Calculated properties

Task: estimate the r2SCAN meta-GGA result for rhombohedral Sr₂AsI (R-3m, rhombohedral) (under uniaxial strain of +3% in the [1-100] direction, other dimensions fixed).
Answer: wavenumber of the lowest-lying optical phonon at the Brillouin zone centre (negative if imaginary) 49.23 cm⁻¹

Q: What does r2SCAN meta-GGA give for trigonal AlAgSe₂ (P3m1, trigonal) (+1.5% uniaxial deformation along [1-100])?
A: The wavenumber of the lowest-lying optical phonon at the Brillouin zone centre (negative if imaginary) is 39.11 cm⁻¹.

Task: estimate the r2SCAN meta-GGA result for rhombohedral ordered AlAs₀.₆Sb₀.₄ (R3m, rhombohedral).
Answer: wavenumber of the lowest-lying optical phonon at the Brillouin zone centre (negative if imaginary) 43.70 cm⁻¹, Tr(κ_L)/3 at 300 K 40.23 W/m·K, 300 K lattice thermal conductivity (LTC) transverse to the c axis 46.84 W/m·K and lattice thermal conductivity (κ_xx + κ_yy + κ_zz)/3 at 300 K with one isotope per element 40.94 W/m·K

Task: estimate the rVV10 result for trigonal WReS₃Se (P3m1, trigonal).
Answer: wavenumber of the lowest-lying optical phonon at the Brillouin zone centre (negative if imaginary) 21.51 cm⁻¹

Q: What does r2SCAN meta-GGA give for cubic ordered MgS₀.₂₅Se₀.₇₅ (Pm-3m, cubic)?
A: The wavenumber of the lowest-lying optical phonon at the Brillouin zone centre (negative if imaginary) is 81.55 cm⁻¹.

Task: estimate the HSE06 hybrid DFT result for w-BN (P63mc) (+0.75% shear strain between [11-20] and [1-100]).
Answer: wavenumber of the lowest-lying optical phonon at the Brillouin zone centre (negative if imaginary) 487.4 cm⁻¹

Q: What does HSE06+D3 give for monoclinic BClBrI (P2₁/m, monoclinic) (P = 3 GPa)?
A: The wavenumber of the lowest-lying optical phonon at the Brillouin zone centre (negative if imaginary) is 34.73 cm⁻¹.

Task: estimate the WC result for hexagonal Ti₃N (P6₃22, hexagonal).
Answer: wavenumber of the lowest-lying optical phonon at the Brillouin zone centre (negative if imaginary) 125.4 cm⁻¹

Task: estimate the WC result for monoclinic ordered Ba₀.₅Ca₀.₅N₂ (C2, monoclinic) (biaxial ε_∥ = -3%, (001) plane).
Answer: wavenumber of the lowest-lying optical phonon at the Brillouin zone centre (negative if imaginary) 124.7 cm⁻¹

Q: What does DFT (PBEsol) give for trigonal PdTiTe₄ (P-3m1, trigonal)?
A: The wavenumber of the lowest-lying optical phonon at the Brillouin zone centre (negative if imaginary) is 30.11 cm⁻¹, the basal-plane resistivity due to electron-phonon scattering at 300 K is 39.53 μΩ·cm, the 300 K lattice-scattering resistivity along c is 92.56 μΩ·cm, the λ_e-ph is 0.294 and the average distance an electron travels between collisions at 300 K is 7.720 nm.

Task: estimate the r2SCAN meta-GGA result for tetragonal Ti₃Sr₄O₁₀ (I4/mmm, tetragonal) (under biaxial strain of +1.6% in the (110) plane, other dimensions fixed).
Answer: wavenumber of the lowest-lying optical phonon at the Brillouin zone centre (negative if imaginary) -116.0 cm⁻¹, one-third of the trace of the high-frequency dielectric tensor 5.101 and directionally averaged long-wavelength refractive index 2.259
As measured, unstrained Ti3Sr4O10 (I4/mmm) has an electronic permittivity of 4.7 (powder, infrared reflectivity fit).

Task: estimate the DFT-LDA result for ilmenite-type SnCaO₃ (-3% uniaxial deformation along [11-20]).
Answer: wavenumber of the lowest-lying optical phonon at the Brillouin zone centre (negative if imaginary) 154.2 cm⁻¹